Computed values

[PET-OMat-S (machine-learned potential)] HfTa2W8 in C2/m, -0.75% uniaxial strain along [001]: energy relative to the unstrained structure = 0.694 meV atom⁻¹, σ (uniaxial, tension positive) = -1.813 GPa
[DFT-r2SCAN] tetragonal SrCuO2, (100)-plane biaxial strain: -2.4%: calculated band gap = 0.00 eV [measured: SrCuO2 (Cmcm): optical gap = 1.42 eV (roughly, for light polarised along the Cu–O chains, at 300 K, by optical absorption and photoreflectance, on a single crystal)]
[DFT-r2SCAN] Mg4Pd3In in P4/mmm, No. 123, uniaxial [001] strain of -1.2%: atomic volume = 17.0 Å³/atom
[PET-OMat-S (machine-learned potential)] Ti2WGe2 in P4/mbm: bulk elastic modulus = 165 GPa
[DFT-r2SCAN] Ba2InP2 in Cmc21: lattice constant a = 4.332 Å, b-axis lattice constant = 16.54 Å, lattice parameter c = 9.051 Å, D_calc = 4.624 g/cm3, avg. NN distance rNN = 2.864 Å, min. P–1NN distance = 2.580 Å
[DFT-PBEsol] Mn3Co4Sn2 in P-3m1: ΔHf = -0.03 eV/atom
[PET-OMAD-S (machine-learned potential)] Cd3Mg3S2Se4 in P3m1, No. 156, -3% uniaxial deformation along [11-20], cell otherwise fixed: energy relative to the unstrained structure = 5.325 meV atom⁻¹, σ (uniaxial, tension positive) = -2.225 GPa
[DFT-r2SCAN] Ti3NbMn4 in Pmmm, No. 47: ΔHf = -0.05 eV/atom
[DFT-PBEsol] Ti3RhCo4Ir4 in P2/m, No. 10: total magnetic moment per atom = 0.02 μB/atom
[DFT-r2SCAN] HfTi3O8 in P422, No. 89: atomic volume = 9.9 Å³/atom
[DFT-r2SCAN] In2SnGeGa2Te6 in Amm2, No. 38: ΔHf = -0.22 eV/atom
[r²SCAN+D3(BJ)] Zr2I4BrCl in Pm, No. 6, at a pressure of 3 GPa: atomic volume = 31.4 Å³/atom